We ran r²SCAN+U on TiW₂O₆ (space group Pmn2₁) and found that its largest atomic moment is 0.87 μB, its magnetisation is 0.00 T and its lead of parallel spins over the best other order is -44 meV per magnetic atom.
When hexagonal Fe₃Ge is calculated with r2SCAN, the largest atomic moment is 2.66 μB, the magnetisation is 1.81 T, the size of the spin polarisation at Fermi level is 25 % and the lead of parallel spins over the best other order is 66 meV per magnetic atom. When it is measured, the ordered moment is 2 μB (hexagonal kagome, Mn3Sn type, for Fe) and the net moment is 1.5 μB/atom (by magnetisation measurements).
When FePd₅As (space group P4/mmm) is calculated with r2SCAN, the largest atomic moment is 3.66 μB, the magnetisation is 0.00 T, the size of the spin polarisation at Fermi level is 0.00 % and the lead of parallel spins over the best other order is -42 meV per magnetic atom.
We ran r2SCAN on Sr₂CoSe₄ (space group P2₁/c) (remark: the magnetic order is undecided) and found that its largest atomic moment is 1.28 μB, its magnetisation is 0.07 T, its size of the spin polarisation at Fermi level is 100 % and its lead of parallel spins over the best other order is 0.0 meV per magnetic atom.